DFT results

Calculations on the Zr<sub>2</sub>HfN<sub>3</sub>(10-10) surface in P-3m1, No. 164 (film thickness 5.5 Å) with GGA-PBEsol yield a density of electronic states g(E) within roughly 0.2 eV on either side of the Fermi level of 0.503 states/eV per atom. In the lab, Ca3SiO5 (R3m) shows a = 7.15, c = 25.56 Å (hatrurite). Calculations on rhombohedral Ca3SiO5 in R3m with GGA-PBEsol yield an a-axis lattice constant of 7.094 Å and a cell length c of 25.07 Å. Measurements on ZnIn2S4 (Fd-3m) find a band gap of 2.0 eV (powder, UV-vis absorption edge). Calculations on cubic zinc indium sulfide with HSE06 yield a computed electronic band gap of 2.25 eV. With PW91, we obtain for the ZrHfSi<sub>2</sub>(100) surface in Pmn2<sub>1</sub>, No. 31 (film thickness 5.6 Å) a vacuum work function of 3.55 eV. Calculations on the (010) surface of SnGe2C3 in Imm2 (5.0 Å film, hydrogen-capped) with GGA-PBEsol yield a surface energy referenced to the bulk and molecular H<sub>2</sub> of -0.283 J/m^2. Calculations on a neutral S vacancy in In4Te2SeS in P3m1 (32-atom cell, from the pure elements) with LDA (remark: doubtful: it includes the strain energy of another functional's geometry) yield a ΔE<sub>f</sub> of 2.82 eV. With GGA-PBEsol, we obtain for the NbVSe<sub>4</sub>(001) surface in P2<sub>1</sub>/c, No. 14 (film thickness 8.6 Å) a net spin moment of 0.01 μB per atom. Calculations on a barium substitutional on rubidium in LuRbSe<sub>2</sub> in R-3m, No. 166 (1 in every 7 substituted) with GGA-PBE (remark: doubtful) yield a total spin moment per cell of 0.218 μB and a largest single-site spin moment (m<sub>max</sub>) of 0.019 μB. With GGA-PBEsol, we obtain for a selenium substitutional on bismuth in half-Heusler BiNiY (1 in every 8 substituted) a substitutional energy of -0.08 eV. With GGA-PBE, we obtain for the (100) face of hafnium germanate (HfGeO<sub>4</sub>) in Cmmm, No. 65 (film thickness 13.0 Å) a computed electronic band gap of 1.19 eV. Measurements on SnSe2 (P-3m1) find an electron affinity of 5.18 eV (n-type). Calculations on the (110) face of tin diselenide (SnSe<sub>2</sub>) in I-42d, No. 122 (film thickness 8.2 Å) with HSE06@PBE yield an electron affinity of 4.53 eV. Calculations on Fe3Co2Pt in P4/mmm with GGA-PBE yield an average volume per atom of 12.3 Å3/atom. Calculations on Fe substituting for Mn in MnTe in P-3m1 (under -3% of biaxial strain in the (0001) plane, 1 in 18) with GGA-PBEsol yield a density of electronic states g(E) within roughly 0.4 eV on either side of the Fermi level of 0.298 states/eV per atom, a spin polarization near the Fermi level of 28.66 %, a total spin moment per cell of 1.074 μB and a largest single-site spin moment (m<sub>max</sub>) of 4.010 μB. With MACE-MPA-0+D3(BJ) (machine-learned potential), we obtain for a phosphorus substitutional on selenium (site 2 of 3) in Ga<sub>4</sub>TeSe<sub>3</sub> in P3m1, No. 156 (1 in every 12 substituted) a substitutional energy of 1.08 eV. With GGA-PBE, we obtain for the Ta<sub>2</sub>HfC<sub>3</sub>(001) surface in Immm, No. 71 (film thickness 19.2 Å) a density of electronic states g(E) within roughly 0.2 eV on either side of the Fermi level of 0.282 states/eV per atom. Calculations on a neutral lithium interstitial in alpha-tin monosulfide in Pnma, No. 62 (32-atom supercell, S-rich conditions) with PET-OMat-S (machine-learned potential) (remark: doubtful: it includes the strain energy of another functional's geometry) yield a ΔE<sub>f</sub> of -0.64 eV. Calculations on the EuCa(11-20) surface in P-6m2, No. 187 (film thickness 11.7 Å) with GGA-PBE yield a largest single-site spin moment (m<sub>max</sub>) of 7.132 μB. Calculations on Pt<sub>3</sub>S<sub>2</sub>Se<sub>4</sub> in P3m1, No. 156 with rev-vdW-DF2 yield a density of electronic states g(E) within roughly 0.4 eV on either side of the Fermi level of 0.268 states/eV per atom. With PET-OMAD-S+D3(BJ) (machine-learned potential), we obtain for an ultrathin sheet of WMoS<sub>4</sub> (remark: doubtful: the cell and its end members may not have kept one structure) a mixing enthalpy ΔH<sub>mix</sub> with respect to MoS<sub>2</sub> and WS<sub>2</sub> in the same 2D structure of -3.648 meV atom⁻¹. With GGA-PBE, we obtain for a (10-10) film of RhBi (about 7 Å thick) an a-axis lattice constant of 4.174 Å, a lattice constant b of 5.719 Å, a mean nearest-neighbor separation of 2.726 Å and a height difference Δz between the highest and lowest atoms of 5.776 Å. Calculations on a neutral tantalum interstitial in lithium orthotantalate (Li<sub>3</sub>TaO<sub>4</sub>) in Pmn2<sub>1</sub>, No. 31 (calculated in a cell of 32 atoms) with r²SCAN yield a total spin moment per cell of 1 μB and a largest single-site spin moment (m<sub>max</sub>) of 0.326 μB. Calculations on a neutral oxygen monovacancy (4-fold site) in SnHfSr<sub>2</sub>O<sub>6</sub> in C2/m, No. 12 (30-atom supercell, referenced to the pure elements) with r2SCAN+D3(BJ)-ATM (remark: doubtful: it includes the strain energy of another functional's geometry) yield a ΔE<sub>f</sub> of 5.22 eV. Calculations on a neutral oxygen monovacancy (site 4 of 8) in Ti<sub>2</sub>WNbO<sub>8</sub> in Pm, No. 6 (calculated in a cell of 24 atoms) with r²SCAN yield a mean outward NN displacement Δr around the defect of 0.019 Å and a maximum host-atom displacement of 0.233 Å. Calculations on the NbTaCN(11-20) surface in R3m, No. 160 (film thickness 7.8 Å) with PET-OMAD-S (machine-learned potential) yield a specific surface energy of 2.99 J/m^2.